Q: What does HSE06+D3 give for karelianite (vanadium sesquioxide)?
A: The Debye temperature is 688 K.
In the lab, it shows a Debye temperature of 625.2 K (α-Al2O3 type (trigonal), single crystal, 298 K, from elastic constants, from Hill average moduli, ultrasonic pulse).

Q: What does HSE06+D3 give for Bi₃O₄Cl in No. 15?
A: The theoretical least direct gap is 3.58 eV.

Q: What does rev-vdW-DF2 give for iseite (Mn₂Mo₃O₈)?
A: The spin moment of Mn is 3.87 μB and the spin moment of Mo is 0.01 μB.
In the lab, Mn2Mo3O8 (P63mc) shows an ordered moment of 4.2 μB (for Mn, 2 K, neutron powder diffraction).

Task: estimate the PBE0 result for chalcopyrite copper iron sulfide (remark: the highest polar mode's).
Answer: TO phonon at Γ 358 cm⁻¹

Task: estimate the LAK result for CaPtO3 in Cmcm.
Answer: volume 11.7 Å³/atom
When it is measured, the volume is 11.40 Å³/atom (diffraction).

Q: What does rVV10 give for Ba3Gd2P4S16 in Pbcn?
A: The formation energy is -1.24 eV/atom.

Q: What does HSEsol give for K4Nb2S11 in Pca21?
A: The theoretical band gap is 2.25 eV.

Q: What does BLYP give for mercuric sulfate in No. 31?
A: The formation energy is -0.84 eV/atom.
When it is measured, the formation enthalpy is -707.4 kJ/mol (powder, standard thermochemical table).

Task: estimate the PBE0 result for 3R-copper indium oxide (remark: the highest polar mode's).
Answer: TO phonon at Γ 614 cm⁻¹

Q: What does r2SCAN+D3 give for iron(II) oxide in No. 225?
A: The formation energy is -1.27 eV/atom.
Experimentally, FeO (Fm-3m) has a formation enthalpy of -272 kJ/mol (powder, tabulated thermochemical value).

Task: estimate the BEEF-vdW result for wurtzite cadmium sulfide.
Answer: bulk modulus 50 GPa
Measurements on CdS (P63mc) find a bulk modulus of 62 GPa.

Task: estimate the vdW-DF2 result for cesium germanium iodide in No. 160.
Answer: lattice constant a 8.682 Å and lattice constant c 11.200 Å
Experimentally, it has a = 8.358, c = 10.61 Å (293 K, diffraction).

Q: What does PBEsol give for Ba2GaSe4 in P21/c?
A: The lattice constant a is 13.124 Å, the lattice constant b is 6.398 Å, the lattice constant c is 20.398 Å and the cell angle β is 104.26 degrees.
When it is measured, a = 13.239, b = 6.431, c = 20.643 Å (single crystal, single-crystal X-ray diffraction, on the paper's own axes).

Task: estimate the r2SCAN result for pyrite-type manganese ditelluride in No. 205.
Answer: spin moment of Mn 4.40 μB
Experimentally, it has an ordered moment of 5 μB (pyrite, for Mn).

Task: estimate the r2SCAN result for chalcopyrite silver gallium selenide in No. 122.
Answer: formation energy -0.54 eV/atom
Measurements on it find a formation enthalpy of -239.4 kJ/mol (298 K, EMF).

Q: What does RPBE give for Tl₄CdI₆ in No. 128 (remark: it relaxed far from the starting structure)?
A: The lattice constant a is 10.242 Å and the lattice constant c is 10.502 Å.
Experiment gives Tl4CdI6 (P4/mnc) a = 9.222, c = 9.603 Å (Tl4HgBr6 type).

Task: estimate the HSEsol result for dysprosium vanadate in No. 141.
Answer: bulk modulus 152 GPa
In experiments on it, the bulk modulus is 118 GPa (powder, high-pressure X-ray diffraction in boron nitride).

Q: What does r2SCANh give for 9R-barium ruthenate in No. 166?
A: The theoretical least direct gap is 1.29 eV.

Task: estimate the vdW-DF2 result for bcc iron in No. 229.
Answer: isotropic shear modulus 63.2 GPa, isotropic Young's modulus 168 GPa, isotropic Poisson's ratio 0.327, elastic constant C11 230 GPa, elastic constant C12 127 GPa and elastic constant C13 127 GPa
When it is measured, the shear modulus is 82 GPa (polycrystal, electrolytic), the Young's modulus is 211 GPa (bcc), the Poisson's ratio is 0.28 (welded), the C11 is 234 GPa (single crystal, 300 K) and the C12 is 135 GPa (single crystal, 293 K).

Q: What does BEEF-vdW give for K3SbS4 in Cmc21?
A: The volume is 31.2 Å³/atom.
In the lab, it shows a volume of 29.12 Å³/atom (diffraction).

Q: What does r2SCAN+D4 give for Cr2GaC in P63/mmc?
A: The isotropic shear modulus is 97.0 GPa, the isotropic Young's modulus is 239 GPa, the isotropic Poisson's ratio is 0.230, the elastic constant C11 is 267 GPa, the elastic constant C12 is 95.6 GPa and the elastic constant C13 is 77.1 GPa.

Q: What does r2SCAN+rVV10 give for CePt in No. 63?
A: The spin moment of Ce is 0.90 μB.

Q: What does PBEsol give for rock salt potassium iodide?
A: The formation energy is -1.47 eV/atom.
When it is measured, the formation enthalpy is -327.7 kJ/mol (298 K, thermochemical tables).

Q: What does HSE06 give for Mg3Al2Si3O12 in Ia-3d?
A: The elastic constant C33 is 295 GPa, the elastic constant C44 is 88.8 GPa and the elastic constant C66 is 88.8 GPa.
In experiments on Mg3Al2Si3O12 (Ia-3d), the C44 is 91.6 GPa (garnet, Brillouin scattering).

Q: What does DD-RSH-CAM with spin-orbit coupling give for Na₃Sn₂ClF₆ in No. 167 (on the r2SCAN structure)?
A: The theoretical band gap is 5.83 eV.
In experiments on Na3Sn2ClF6 (R-3c), the band gap is 3.88 eV (UV-vis-NIR diffuse reflectance).

Task: estimate the LDA result for A15 Mo₃Al in No. 223.
Answer: lattice constant a 4.888 Å
Measurements on it find a = 4.95 Å (A15).

Task: estimate the HSE06+D3 result for zinc tin antimonide in No. 122.
Answer: lattice constant a 6.215 Å and lattice constant c 12.475 Å
In the lab, it shows a = 6.273, c = 12.546 Å (chalcopyrite, 298 K).

Q: What does BEEF-vdW give for Zr5Pb3 in P63/mcm?
A: The volume is 24.0 Å³/atom.
When Zr5Pb3 (P63/mcm) is measured, the volume is 23.04 Å³/atom (diffraction).

Task: estimate the r2SCAN+D4 result for zircon-type scandium phosphate (remark: without LO-TO splitting).
Answer: highest zone-center phonon 1088 cm-1

Task: estimate the r2SCAN+D4 result for manganese distannide in No. 140.
Answer: spin moment of Mn 3.52 μB
In experiments on it, the ordered moment is 2.33 μB (for Mn, neutron diffraction).

Task: estimate the vdW-DF3-opt2 result for Ce3Pd3Bi4 in I-43d.
Answer: lattice constant a 9.978 Å
In the lab, it shows a = 10.058 Å (cubic Y3Sb4Au3 type, XRD).

Task: estimate the rev-vdW-DF2 result for hexagonal Pd2Ge in P-62m.
Answer: formation energy -0.53 eV/atom